First-principles data

| Crystal | Space group | System | Theory | Remark | Result | measured |
|---|---|---|---|---|---|---|
| Ti | Fm-3m | - | r2SCAN meta-GGA | - | electron-phonon coupling constant λ 1.121; electrons' mean free path at 300 K 1.705 nm | Ti (P63/mmc): electron–phonon coupling constant 0.38 (by McMillan's formula, from Tc and Debye temperature, mu* = 0.13) |
| ScGaAlN₃ | P3m1, no. 156 | lattice parameters set to ScInAlN₃ values | PW91 | - | theoretical smallest direct gap 1.965 eV | - |
| PdTe2 | P-3m1 | +1.6% biaxial strain in the (0001) plane | WC | - | resistivity times mean free path, ρλ (in the basal plane) 11.71 10⁻¹⁶ Ω m²; resistivity times mean free path, ρλ (along c) 14.33 10⁻¹⁶ Ω m²; energy relative to the unstrained cell 4.385 meV/atom; mean in-plane stress, positive in tension 1.736 GPa | - |
| antiperovskite Sr₃NSb | - | - | GW (G0W0 from PBE) | - | theoretical band gap 0.49 eV | band gap 1.15 eV (powder, diffuse reflectance) |
| Ag₂CuIn | I4̄m2, no. 119 | lattice parameters set to Ag₂CuAl values | r2SCAN meta-GGA | - | resistivity times mean free path, ρλ (along c) 9.213 10⁻¹⁶ Ω m² | - |
| Mo | - | - | DFT (PBEsol) | - | volume 15.3 Å³ per atom | volume 15.59 Å³/atom (diffraction) |
| wurtzite AlN | P63mc | at 6 GPa | DFT (PBEsol) | - | bulk modulus 225 GPa | AlN (4-coordinated, P63mc) at ambient pressure: bulk modulus 194 GPa |
| BeTiSi | P6₃/mmc, no. 194 | - | TPSS | doubtful: it includes the strain energy of another functional's geometry | formation energy -0.57 eV per atom | - |